Computed values

* NbTaZr$_{2}$S$_{4}$Se$_{4}$, two-dimensional crystal, biaxial in-plane strain ε = +1.5%: r²SCAN E(ε) − E(0) 4.860 meV per atom, average in-plane stress (tensile positive) 1.401 N/m
* monoclinic TiZrGe$_{2}$Si$_{2}$ in P2, monoclinic, biaxially strained by -1% in the (001) plane: MACE-MPA-0 (machine-learned potential) mean atomic volume 15.9 Å^3/atom
* SiC in R-3m: GFN1-xTB (tight binding) calculated band-gap energy 0.96 eV; vs experiment: SiC (2H, P63mc): band gap 3.2 eV
* cubic Rb$_{2}$SiF$_{6}$ in Fm$\bar{3}$m, cubic, uniaxial strain ε = +0.5% along [001]: r²SCAN electron effective mass 0.54 m_0
* tetragonal Mn$_{2}$LaGe$_{2}$ in I4/mmm, tetragonal: PBEsol mean density of states in a window of roughly ±0.2 eV centred on E$_{F}$ 0.682 states/eV per atom, electron spin polarization in an energy window around E$_{F}$ -32.02 %, largest local spin magnetic moment μ$_{spin}$ 2.118 μ_B; vs experiment: ordered moment 3.13 μB (for Mn, roughly, the total of in-plane spiral and ferromagnetic components, at 28 K, by neutron diffraction, on a powder)
* monoclinic WTiO$_{5}$ in Pm, monoclinic, biaxially strained by -1% in the (001) plane: PET-OMat-S (machine-learned potential) E(ε) − E(0) 3.678 meV per atom, mean biaxial stress (tension positive) -4.822 GPa
* hexagonal LiNa$_{5}$Se$_{6}$ in P$\bar{6}$2m, hexagonal, P = 3 GPa: PBEsol volume change -8.957 %
* tetragonal AlNi$_{6}$Au in P4/mmm, tetragonal: PBE mean density of states in a window of roughly ±0.2 eV centred on E$_{F}$ 1.130 states/eV per atom, electron spin polarization in an energy window around E$_{F}$ -46.32 %, largest local spin magnetic moment μ$_{spin}$ 0.362 μ_B
* rhombohedral InSbNi$_{2}$O$_{6}$ in R3, rhombohedral, biaxially strained by -2% in the (0001) plane: MACE-MPA-0 (machine-learned potential) E(ε) − E(0) 9.426 meV per atom, mean biaxial stress (tension positive) -6.658 GPa
* tetragonal MgSnS$_{2}$ in P4mm, tetragonal, P = 3 GPa: PBE+D3(BJ) density 4.067 g/cm3, mean nearest-neighbor separation 2.526 Å, average S-site bond length (4 nearest neighbors) 2.604 Å
* rhombohedral BiSbSeTe$_{2}$ in R3m, rhombohedral, P = 1.5 GPa: PET-MAD-S 1.6+D3(BJ) (machine-learned potential) (remark: without LO-TO splitting) highest phonon wavenumber at q = 0 (without LO–TO splitting) 178 cm-1
* Mo2S3Se in C2/m, +0.8% biaxial strain in the (100) plane: GFN1-xTB (tight binding) harmonic average of the effective mass of holes over crystal directions 1.255 m_0
* hexagonal Al$_{3}$Zr$_{4}$C$_{6}$ in P6$_{3}$/mmc, hexagonal, under uniaxial strain of +3% in the [0001] direction, other dimensions fixed: r²SCAN mean density of states in a window of roughly ±0.4 eV centred on E$_{F}$ 0.091 states/eV per atom, E(ε) − E(0) 12.81 meV per atom, σ (uniaxial, tension positive) 10.83 GPa
* orthorhombic PdIrSi$_{2}$ in Pmn2$_{1}$, orthorhombic: r²SCAN mean density of states in a window of roughly ±0.2 eV centred on E$_{F}$ 0.156 states/eV per atom
* orthorhombic SnPd$_{3}$ in Pmmn, orthorhombic, biaxially strained by +1.6% in the (100) plane: PBEsol first-shell Sn bond distance (max.) 2.903 Å, strain perpendicular to the (100) plane -1.528 %
* orthorhombic Al$_{2}$Co$_{2}$Fe$_{2}$O$_{9}$ in Pbam, orthorhombic: PBE+U mean atomic volume 11.9 Å^3/atom
* rhombohedral Sc$_{2}$BiTiO$_{6}$ in R3, rhombohedral: PBE density 5.780 g/cm3, mean nearest-neighbor separation 2.056 Å, unit-cell parameter a 5.500 Å, c-axis length 14.57 Å, average Sc-site bond length (6 nearest neighbors) 2.155 Å
* tetragonal AuPd$_{6}$Al in P4/mmm, tetragonal, constrained to the MgPd$_{6}$Au lattice: PBEsol mean nearest-neighbor separation 2.731 Å, average Al-site bond length (12 nearest neighbors) 2.735 Å
* monoclinic Ni$_{3}$Fe$_{2}$Mn in P2/m, monoclinic, -2.25% (001) biaxial strain, out-of-plane dimension fixed: LDA mean density of states in a window of roughly ±0.2 eV centred on E$_{F}$ 1.247 states/eV per atom, electron spin polarization in an energy window around E$_{F}$ 15.87 %, largest local spin magnetic moment μ$_{spin}$ 2.147 μ_B
* trigonal Al$_{2}$SeS in P3m1, trigonal: PBE+D3(BJ) (remark: doubtful) c-axis length 15.98 Å
* trigonal NiCo$_{2}$Si$_{6}$ in P$\bar{3}$m1, trigonal, P = 4 GPa: optB88-vdW mean density of states in a window of roughly ±0.2 eV centred on E$_{F}$ 0.226 states/eV per atom
* monoclinic ZrSi$_{3}$O$_{8}$ in Cm, monoclinic: PBEsol mean atomic volume 10.5 Å^3/atom
* monoclinic Ge$_{3}$Si$_{3}$C in Cm, monoclinic, uniaxial strain ε = +2% along [001]: PBEsol mean atomic volume 18.2 Å^3/atom
* monoclinic InSc$_{2}$YN$_{4}$ in P2/m, monoclinic, biaxially strained by +1.5% in the (001) plane: LAK E(ε) − E(0) 7.313 meV per atom, mean biaxial stress (tension positive) 6.257 GPa
* trigonal AuAgBr$_{2}$ in P3m1, trigonal: HSE06@PBE (remark: doubtful: the step to a band edge, which was taken from another method's bands, may not hold here) calculated lowest direct bandgap 1.278 eV
* rhombohedral HgPbS$_{2}$ in R$\bar{3}$m, rhombohedral: PET-MAD-S 1.6 (machine-learned potential) E$_{f}$ -0.39 eV atom⁻¹
* tetragonal Zn$_{2}$CdMgO$_{4}$ in P4mm, tetragonal: LDA unit-cell parameter a 3.090 Å, c-axis length 8.665 Å, density 6.652 g/cm3, mean nearest-neighbor separation 2.064 Å
* orthorhombic NbVO$_{4}$ in Cmmm, orthorhombic, ferromagnetic: PBEsol unit-cell parameter a 6.569 Å, lattice parameter b 6.663 Å, c-axis length 2.949 Å, density 5.347 g/cm3, mean nearest-neighbor separation 1.969 Å
* tetragonal VCoCa$_{2}$O$_{6}$ in P4/mmm, tetragonal: PBEsol net magnetic moment μ 0.17 μ_B/atom
* monoclinic Ni$_{5}$Pd$_{2}$PtSi$_{8}$ in Pm, monoclinic, biaxially strained by -1.5% in the (100) plane: PBEsol unit-cell parameter a 5.383 Å, lattice parameter b 3.339 Å, c-axis length 11.32 Å, density 7.557 g/cm3, mean nearest-neighbor separation 2.303 Å, shortest Pt nearest-neighbour distance 2.382 Å
* orthorhombic Sc$_{4}$PbSrO$_{8}$ in Amm2, orthorhombic: HSE06 calculated lowest direct bandgap 4.178 eV
* hexagonal Mg$_{2}$SiO$_{4}$ in P6$_{3}$mc, hexagonal: PBE density 3.037 g/cm3, mean nearest-neighbor separation 1.718 Å, unit-cell parameter a 5.542 Å, c-axis length 5.785 Å, minimum Mg–neighbor distance d$_{min}$ 1.810 Å; vs experiment: Mg2SiO4 (forsterite (olivine type), Pnma): density 3.2136 g/cm³ (298 K, X-ray density, X-ray diffraction)